Calculated properties

PBEsol predicts that TiHf2SrBa2O9 (Cmmm) has a volume of 13 Å³ per atom.
PET-OMat-S (machine-learned potential) predicts that Sn2CuAu (P-6m2) has a volume of 22 Å³ per atom.
r2SCAN+D3(BJ) gives AlGa3N4 (P-43m) a volume of 11 Å³ per atom.
WC predicts that bcc iron (Im-3m) has a volume of 11 Å³ per atom. Experiment gives Fe (Im-3m) a volume of 11.78 Å³/atom (diffraction).
PET-OMAD-S (machine-learned potential) predicts that SnSeTe (P3m1) has a volume of 27 Å³ per atom.
LDA predicts that PbGe (F-43m) has a volume of 29 Å³ per atom.
PBE+D3(BJ) gives Ge2CO2 (I-4m2) a volume of 12 Å³ per atom.
LDA predicts that WMoZnCdO8 (P2) has a volume of 11 Å³ per atom.
LDA gives ordered AgBr0.5Cl0.5 (P4/mmm) a volume of 21 Å³ per atom.
r2SCAN predicts that LuSi2NbO8 (I-4m2) has a volume of 11 Å³ per atom.
LDA predicts that HfSiN2O (Cc) has a volume of 15 Å³ per atom.
PBE gives InGa3Sb3As (Amm2) a volume of 30 Å³ per atom.
PBEsol gives α-ferric oxide (R-3c) (remark: doubtful) a volume of 8 Å³ per atom. When it is measured, the volume is 10.06 Å³/atom (diffraction).
LDA gives TiAl2 (Cmmm) a volume of 15 Å³ per atom. Experimentally, it has a volume of 16.09 Å³/atom (diffraction).
LDA gives Mo4S5SeTe2 (Cm) a volume of 19 Å³ per atom.
PET-MAD-S 1.6+D3(BJ) (machine-learned potential) predicts that epsilon-indium monoselenide (P-6m2) has a volume of 29 Å³ per atom.
PBE+D3(BJ) predicts that tantalum nickel sulfide (Cmcm) has a volume of 19 Å³ per atom.
r2SCAN predicts that BiPO4 (Cmcm) has a volume of 13 Å³ per atom. Experiment gives BiPO4 (P21/m) a volume of 13.44 Å³/atom (diffraction).
MACE-MPA-0 (machine-learned potential) gives NbTiO4 (I-4m2) a volume of 13 Å³ per atom.
PET-OMAD-S (machine-learned potential) gives AgCa2Ge (Amm2) a volume of 25 Å³ per atom.
PBEsol gives Cu2Ni (Immm) a volume of 11 Å³ per atom.
PET-MAD-S 1.6 (machine-learned potential) gives potassium tetrabromopalladate(II) (P4/mmm) a volume of 34 Å³ per atom. Experimentally, it has a volume of 33.79 Å³/atom (diffraction).
MACE-MPA-0 (machine-learned potential) gives monoclinic hafnium oxide (P21/c) a volume of 12 Å³ per atom. Measurements on it find a volume of 11.53 Å³/atom (diffraction).
vdW-DF-cx gives Al6CuAuLa2 (P4mm) a volume of 20 Å³ per atom.